First-principles data

Formula & Space group & System & Functional & Remark & Result & experimental value \\
\hline
CaScHf2N4 & #74 & neutral Hf antisite on the Sc site, 32-atom supercell, referenced to the pure elements & GGA-PBEsol & - & E_form 0.41 eV & - \\
CaPdAuGa2 & #129 & (100) face, 4.2 Å thick layer & HSE & doubtful: it includes the strain energy of another functional's geometry & surface formation energy 0.91 J/m^2 & - \\
Hf2ZrNbS8 & #156 & Cl atom occupying a S lattice site (site 1 of 8), substituted fraction x = 1/32 & r2SCAN+D3(BJ) & - & mean density of states in a window of roughly ±0.4 eV centred on EF 0.298 states/eV per atom & - \\
Ta2NbMoB4 & #38 & - & WC & - & mean density of states in a window of roughly ±0.4 eV centred on EF 0.323 states/eV per atom & - \\
Cu7Zn2 & #189 & neutral vacancy on the Cu sublattice (12-fold site), 27-atom supercell & DFT-LDA & - & mean density of states in a window of roughly ±0.4 eV centred on EF 0.286 states/eV per atom & - \\
V2MoSi & P42/mmc & - & r²SCAN & - & ΔHf -0.49 eV/atom & - \\
Ba2V2O7 & C2/m & - & OFR2 & - & theoretical largest spacing between adjacent energy levels near the Fermi level 3.409 eV; theoretical occupied-unoccupied gap 3.409 eV & Ba2V2O7 (P-1): band gap = 3.09 eV (powder, UV-visible absorption edge) \\
CaHf2Ni9 & #166 & neutral vacancy on the Hf sublattice, 36-atom supercell & r²SCAN & - & mean density of states in a window of roughly ±0.4 eV centred on EF 0.871 states/eV per atom; spin polarisation in the vicinity of the Fermi level -34.14 %; total spin magnetic moment of the cell 6.132 μ_B; maximum local spin moment 0.395 μ_B & - \\
Zr6Zn5In & #71 & (001) face, 13.1 Å thick layer & HSE & doubtful: it includes the strain energy of another functional's geometry & surface formation energy 1.80 J/m^2 & - \\
gamma-palladium dichloride & - & free-standing 2D crystal, 4 ML & r2SCAN+rVV10 & - & ionization energy 6.61 eV & - \\
MgZr2In & #139 & - & DFT-LDA & - & mean density of states in a window of roughly ±0.4 eV centred on EF 0.890 states/eV per atom & - \\
TiRuSi & #62 & As atom occupying a Si lattice site, substituted fraction x = 1/8 & r²SCAN & - & lattice constant a 6.131 angstrom; cell length b 3.929 angstrom; lattice parameter c 7.207 angstrom; average nearest-neighbor distance at the 9-coordinate dopant site 2.611 angstrom; lattice volume change on a per-atom basis 0.312 % & - \\
Mn3Pt4Ni4 & #71 & - & r²SCAN & - & density 13.32 g/cm^3; mean distance to the closest neighbouring atom 2.576 angstrom; lattice constant a 2.757 angstrom; cell length b 3.513 angstrom; lattice parameter c 30.38 angstrom; average distance between Mn and its 12 nearest neighbours 2.686 angstrom & - \\
Rh4NiZn & #12 & - & PET-OMat-S (machine-learned potential) & without LO-TO splitting & highest-frequency Γ mode without LO–TO splitting 239 cm⁻¹ & - \\
ZrScAl6 & Fm-3m & - & GGA-PBEsol & - & ΔHf -0.49 eV/atom & - \\
GeSiC & #119 & (100) face, 6.6 Å thick layer & r2SCAN+D3(BJ) & - & surface formation energy 1.64 J/m^2 & - \\